Calculations on CuGe2Sb3 (Imm2) with PBEsol (remark: without LO-TO splitting) yield a highest optical phonon frequency at Γ of 230 cm^-1. With PBEsol, we obtain for MgZnO2 (P-6m2) (at a pressure of 3 GPa) (remark: without LO-TO splitting) a highest optical phonon frequency at Γ of 525 cm^-1. With r²SCAN, we obtain for Sr2HfO4 (Pbam) (+3% biaxial strain parallel to (001), zero out-of-plane strain) (remark: without LO-TO splitting) a highest optical phonon frequency at Γ of 608 cm^-1. With PBEsol, we obtain for GaAlB2N4 (Amm2) (+0.8% biaxial strain in the (001) plane) (remark: without LO-TO splitting) a highest optical phonon frequency at Γ of 929 cm^-1. Calculations on SrAuCuGe2 (I-4m2) ((001) in-plane biaxial strain of +0.75%) with PBEsol (remark: without LO-TO splitting) yield a highest optical phonon frequency at Γ of 216 cm^-1. With r²SCAN, we obtain for GeSi8C (R3m) (remark: without LO-TO splitting) a highest optical phonon frequency at Γ of 737 cm^-1. With PET-MAD-S 1.6+D3(BJ) (machine-learned potential), we obtain for Cu2CdSiSSe3 (Cm) (remark: without LO-TO splitting) a highest optical phonon frequency at Γ of 454 cm^-1. Calculations on NiF3 (Pm-3m) with SevenNet-l3i5 (machine-learned potential) (remark: without LO-TO splitting) yield a highest optical phonon frequency at Γ of 352 cm^-1. With PBEsol, we obtain for Cr4N (Cmmm) (at a pressure of 7.5 GPa) (remark: without LO-TO splitting) a highest optical phonon frequency at Γ of 683 cm^-1. Calculations on Ni3In (I4/mmm) with HSE06 (remark: without LO-TO splitting) yield a highest optical phonon frequency at Γ of 255 cm^-1. With r²SCAN, we obtain for CsInBr2 (R-3m) (remark: without LO-TO splitting) a highest optical phonon frequency at Γ of 87 cm^-1. With PET-MAD-S 1.6+D3(BJ) (machine-learned potential), we obtain for BiSeBr (P21/m) (remark: without LO-TO splitting) a highest optical phonon frequency at Γ of 181 cm^-1. Measurements on BiSeBr (Pnma) find a highest zone-centre phonon of 180 cm⁻¹ (film, Raman). With BEEF-vdW, we obtain for Ti3N4 (R-3m) (in the Zr3N4 lattice) (remark: without LO-TO splitting) a highest optical phonon frequency at Γ of 529 cm^-1. Calculations on Rb2LaBiTe4 (P2/m) (in the Cs2LaBiTe4 lattice) with PBEsol (remark: without LO-TO splitting) yield a highest optical phonon frequency at Γ of 135 cm^-1. With PBEsol, we obtain for MgPb3SnSe5 (R3m) (remark: without LO-TO splitting) a highest optical phonon frequency at Γ of 228 cm^-1. With PBEsol, we obtain for Na4BaP2 (R-3m) (remark: without LO-TO splitting) a highest optical phonon frequency at Γ of 245 cm^-1.